First-principles data

Within PBE, orthorhombic strontium hafnium oxide in Pnma, #62 is found to have a formation energy of -3.33 eV per atom. Measurements on it find a formation enthalpy of -1784 kJ/mol (298 K, Kubaschewski's thermochemical tables).
Within PBE, FeB-type hafnium monosilicide is found to have a formation energy of -0.81 eV per atom. In the lab, HfSi (Pnma) shows a formation enthalpy of -142 kJ/mol (298 K).
FeV$_{2}$O$_{4}$ in Fd-3m, #227 was studied in rVV10, where its formation energy equals -2.10 eV per atom.
Within HSEsol, kotoite (trimagnesium diborate) is found to have a formation energy of -2.83 eV per atom.
Within HSE06+D3, EuZn2P2 in P-3m1 is found to have a formation energy of -0.86 eV per atom.
distorted rutile molybdenum(IV) oxide was studied in revPBE+D3, where its formation energy equals -1.78 eV per atom. Measurements on it find a formation enthalpy of -588.9 kJ/mol (298 K).
Within vdW-DF2, Zn$_{2}$MoO$_{4}$(TeO$_{3}$) in P2$_{1}$, #4 is found to have a formation energy of -1.79 eV per atom.
NiO in Fm-3m was studied in r²SCAN+rVV10, where its formation energy equals -1.21 eV per atom. When NiO (Fm-3m) is measured, the formation enthalpy is -239.7 kJ/mol (298 K, Kubaschewski thermochemical tables).
Within revPBE+D3, argyrodite-type Ag$_{7}$AsS$_{6}$ is found to have a formation energy of -0.06 eV per atom. Measurements on it find a formation enthalpy of -201.9 kJ/mol (powder, 298 K, EMF with solid electrolyte).
NaInSe$_{2}$ in R-3m, #166 was studied in r²SCAN0, where its formation energy equals -1.08 eV per atom.
Within PBE, GdRh2Si2 in I4/mmm is found to have a formation energy of -1.11 eV per atom.
Within LAK, Pb$_{7}$O$_{4}$(BO$_{3}$)Br$_{3}$ in C2/c, #15 is found to have a formation energy of -1.55 eV per atom.